Relaxed structures from a DFT study of K on Ti's site in TiO2 (P42/mnm)

They can include metastable forms and reference structures, such as a clean host or a free molecule. Learned potentials proposed many of the starting structures, and made any amorphous part.

A periodic cell (KO52Ti25, charge +1), relaxed in r2SCAN with forces of up to 0.33 eV/Å left:
78
Lattice="9.1927 0 -2.9531 0 4.5963 -8.8593 4.5963 9.1927 0" pbc="T T T"
K 9.502 5.786 -11.649
O 10.101 8.189 -10.354
Ti 11.532 11.506 -10.351
Ti 6.81 6.843 -10.326
O 8.275 9.979 -10.327
O 10.112 12.931 -10.304
O 7.989 5.49 -9.953
Ti 9.13 4.518 -8.903
O 10.601 6.048 -8.863
O 3.114 7.653 -8.87
O 10.542 10.555 -8.851
O 5.93 10.659 -8.894
O 7.9 12.271 -8.856
Ti 4.706 4.535 -8.757
O 5.788 6.074 -8.794
O 7.732 7.807 -8.815
Ti 9.209 9.058 -8.829
Ti 4.614 9.246 -8.844
O 12.393 12.306 -8.821
O 5.521 3.729 -7.351
O 3.606 5.448 -7.37
Ti 6.888 6.866 -7.383
O 5.449 8.298 -7.372
O 3.649 10.03 -7.365
O 8.245 10.029 -7.421
O 12.872 10.095 -7.382
Ti 11.408 11.396 -7.402
Ti 6.834 11.638 -7.419
O 0.976 3.737 -7.273
O 8.239 5.494 -7.327
O 10.08 8.271 -7.339
Ti 11.344 6.783 -7.245
Ti 2.51 7.045 -7.144
O 3.251 3.15 -5.902
O 7.726 3.2 -5.913
Ti 9.055 4.543 -5.939
O 5.938 6.023 -5.875
O 7.759 7.776 -5.902
Ti 4.684 9.212 -5.896
Ti 9.081 9.294 -5.948
O 5.988 10.597 -5.939
O 10.45 10.652 -5.928
Ti 4.52 4.61 -5.828
O 10.544 5.958 -5.839
O 3.258 7.817 -5.754
O 12.689 10.111 -4.665
Ti 2.228 2.272 -4.488
Ti 6.861 6.935 -4.464
O 10.13 8.289 -4.498
Ti 6.837 2.287 -4.416
O 10.046 3.617 -4.388
O 0.892 3.717 -4.399
O 5.506 3.773 -4.399
O 8.23 5.425 -4.392
O 3.654 5.485 -4.404
Ti 11.578 6.937 -4.359
O 5.547 8.345 -4.417
O 8.235 10.021 -4.397
O 3.26 3.225 -3.057
Ti 9.283 9.021 -3.075
O 1.356 1.53 -2.991
Ti 9.223 4.638 -2.979
O 7.925 7.668 -2.962
Ti 4.472 9.265 -2.957
O 5.875 1.405 -2.927
O 7.769 3.088 -2.922
Ti 4.676 4.686 -2.93
O 10.536 5.979 -2.93
O 5.916 6.121 -2.88
O 3.278 7.723 -2.921
O 12.365 7.723 -2.923
Ti 2.379 2.555 -1.678
O 6.007 8.645 -1.566
O 3.538 0.817 -1.536
O 5.461 3.735 -1.456
Ti 7.065 6.768 -1.465
O 3.618 5.416 -1.448
O 2.2 0.436 -0.944

A periodic cell (KO52Ti25, charge +1), relaxed in r2SCAN with forces of up to 0.21 eV/Å left:
78
Lattice="9.1927 0 -2.9531 0 4.5963 -8.8593 4.5963 9.1927 0" pbc="T T T"
Ti 7.002 6.766 -10.374
O 10.111 8.336 -10.266
O 8.253 10.005 -10.329
Ti 11.502 11.486 -10.332
O 10.035 12.908 -10.27
O 8.244 5.483 -10.211
Ti 9.162 4.581 -8.895
O 7.785 7.803 -8.854
Ti 4.699 9.219 -8.925
Ti 4.633 4.626 -8.829
O 5.947 6.032 -8.847
O 10.558 6.035 -8.808
O 3.266 7.871 -8.782
Ti 9.217 9.155 -8.797
O 6.024 10.646 -8.835
O 10.524 10.61 -8.827
O 12.337 12.393 -8.818
O 7.712 12.479 -8.842
O 1.479 6.21 -8.731
O 12.854 10.086 -7.478
O 5.447 3.713 -7.353
Ti 6.936 6.89 -7.44
O 5.522 8.315 -7.418
O 3.72 10.157 -7.398
Ti 6.866 11.458 -7.35
Ti 11.44 11.496 -7.41
O 3.696 5.529 -7.318
O 8.265 5.511 -7.346
Ti 11.382 6.85 -7.34
Ti 2.294 6.954 -7.291
O 10.065 8.314 -7.335
O 8.32 10.125 -7.342
O 1.046 3.584 -6.977
Ti 4.593 9.184 -6.03
O 7.701 3.278 -5.935
Ti 9.156 4.587 -5.924
Ti 4.616 4.753 -5.901
O 6.008 6.036 -5.876
O 10.514 5.98 -5.898
O 7.822 7.822 -5.939
Ti 9.203 9.296 -5.855
O 3.302 3.178 -5.809
O 3.226 7.819 -5.809
O 12.208 7.837 -5.844
O 6.06 10.535 -5.845
O 10.637 10.586 -5.823
O 8.827 1.171 -4.884
Ti 2.332 2.401 -4.533
Ti 7.022 6.995 -4.512
O 5.573 8.333 -4.541
Ti 6.817 2.521 -4.439
O 10.096 3.722 -4.425
O 3.645 5.507 -4.397
O 8.224 5.476 -4.352
O 9.994 8.28 -4.41
O 8.236 10.097 -4.35
O 0.865 3.633 -4.313
O 5.532 3.808 -4.343
Ti 11.342 6.898 -4.336
Ti 4.407 8.994 -3.232
O 6.048 1.376 -3.006
O 7.852 3.117 -2.955
Ti 9.221 4.542 -2.968
O 3.134 3.146 -2.931
Ti 4.38 4.535 -2.895
O 10.506 5.946 -2.892
O 5.838 6.187 -2.923
O 7.847 7.793 -2.937
O 12.137 7.757 -2.943
Ti 9.205 9.257 -2.909
O 1.031 1.192 -2.469
O 5.419 7.377 -2.181
O 3.659 0.939 -1.466
O 5.494 3.753 -1.52
O 3.628 5.489 -1.456
Ti 7.165 6.861 -1.435
Ti 2.342 2.365 -1.26
K 5.019 8.778 -0.274
